Computed values

With r²SCAN, we obtain for La2SeS2 (space group No. 62) a calculated bandgap energy of 1.33 eV.
Calculations on RbOH·2H2O (space group No. 107) with r2SCAN+rVV10 yield a calculated bandgap energy of 5.57 eV.
Calculations on Pt3K4Ge5 (space group No. 146) (NSP calculation) with r²SCAN yield a calculated bandgap energy of 0.00 eV.
With GGA-PBE, we obtain for TiMnO4 (space group No. 109) a calculated bandgap energy of 0.74 eV.
Calculations on Ta2As (space group No. 194) with r2SCAN+rVV10 yield a calculated bandgap energy of 0.00 eV.
With r²SCAN, we obtain for MgO (space group F-43m) (no spin) a calculated bandgap energy of 4.35 eV. As measured, MgO (Fm-3m) has a band gap of 7.8 eV.
With DD-RSH-CAM, we obtain for SrI2-type calcium dichloride a calculated bandgap energy of 8.95 eV. Measurements on CaCl2 (Pnnm) find a band gap of 10.5 eV (single crystal, XPS and quantum yield).
With HSE, we obtain for Na2PdBr5 (space group P-1) a calculated bandgap energy of 0.87 eV.